First-principles data

[r2SCAN] Na3H(OH)2 (C2): ε_∞ = 2.43, lowest zone-center optical phonon frequency = 123 cm^-1, maximum zone-center phonon frequency with LO-TO splitting = 3686 cm^-1, mean polar phonon frequency = 213 cm^-1
[r2SCAN] ZrSe₂S (P2₁/m, No. 11): ε_∞ = 9.10
[r2SCAN] RbCdScTe₃ (R3m, No. 160): ε_∞ = 6.86, lowest optic-mode frequency ω_opt,min = 31 cm^-1, maximum zone-center phonon frequency with LO-TO splitting = 231 cm^-1, largest principal refractive index = 2.73, largest principal Born effective charge of Sc = 4.59 e
[r2SCAN] ZnSiO₃ ilmenite: ε_∞ = 3.54, lowest zone-center optical phonon frequency = 147 cm^-1, maximum zone-center phonon frequency with LO-TO splitting = 918 cm^-1
[r2SCAN] Pb₃MgNb₂O₉ (P-3m1, No. 164): ε_∞ = 6.07, lowest zone-center optical phonon frequency = -105 cm^-1, maximum zone-center phonon frequency with LO-TO splitting = 831 cm^-1 [observed: Pb3MgNb2O9 (cubic perovskite (average), B-site disordered relaxor, Pm-3m): electronic permittivity 5.83 (single crystal, fit of IR reflectivity)]
[r2SCAN] AgInGeSe₄ (I-4, No. 82): ε_∞ = 6.95, lowest zone-center optical phonon frequency = 42 cm^-1, maximum zone-center phonon frequency with LO-TO splitting = 288 cm^-1
[r2SCAN] pyrochlore Sc₂Si₂O₇ (Fd-3m, No. 227): ε_∞ = 4.11, lowest zone-center optical phonon frequency = -27 cm^-1, maximum zone-center phonon frequency with LO-TO splitting = 881 cm^-1
[r2SCAN] CdAlF₅ (Immm, No. 71): ε_∞ = 2.10
[r2SCAN] CaZrF₆ (P2₁/m, No. 11): ε_∞ = 2.52, lowest zone-center optical phonon frequency = 120 cm^-1, maximum zone-center phonon frequency with LO-TO splitting = 629 cm^-1, mean polar phonon frequency = 211 cm^-1
[r2SCAN] Zn2P2S6 (C2/m): ε_∞ = 6.01
[r2SCAN] LiSrLaSe₃ (Imm2, No. 44): ε_∞ = 5.45
[r2SCAN] NaTlAl₂Se₄ (I422, No. 97): ε_∞ = 6.34
[r2SCAN] α-ZnP2 (P43212): ε_∞ = 9.04, lowest zone-center optical phonon frequency = 60 cm^-1, maximum zone-center phonon frequency with LO-TO splitting = 481 cm^-1
[r2SCAN] Hg₂SnS₄ (I-4, No. 82): ε_∞ = 7.10, lowest zone-center optical phonon frequency = 36 cm^-1, maximum zone-center phonon frequency with LO-TO splitting = 354 cm^-1
[r2SCAN] Tl₂BiBr₅ (Pnma, No. 62): ε_∞ = 5.47
[r2SCAN] CsK2OI (P4/mmm): ε_∞ = 3.09